DFT results

We ran PBEsol on L10 AuCu (space group P4/mmm) (at 6 GPa) and found that its bulk modulus is 203 GPa. When AuCu (alloy, Fm-3m) at ambient pressure is measured, the bulk modulus is 163 GPa ((C11+2C12)/3 from measured elastic constants).
When TiAgCuAl (space group P4mm, #99) is calculated with EAM (force field), the bulk modulus is 102 GPa.
We ran PW91 on YGaN2 (space group P-4m2) and found that its bulk modulus is 122 GPa.
We ran PBEsol on alpha-NiS (space group P63/mmc, #194) and found that its bulk modulus is 160 GPa. In the lab, NiS (P63/mmc) shows a bulk modulus of 156 GPa (NiAs type, diamond-anvil powder XRD).
When In2AlP3 (space group I-4m2, #119) is calculated with PBEsol, the bulk modulus is 73 GPa.
We ran r2SCAN on TaTiW2 (space group P4/mmm) and found that its bulk modulus is 229 GPa.
We ran PET-OMAD-S (machine-learned potential) on wurtzite InAs and found that its bulk modulus is 52 GPa. When InAs (zincblende, F-43m) is measured, the bulk modulus is 60 GPa.
We ran PBEsol on Ta2RuCu (space group I4/mmm, #139) and found that its bulk modulus is 234 GPa.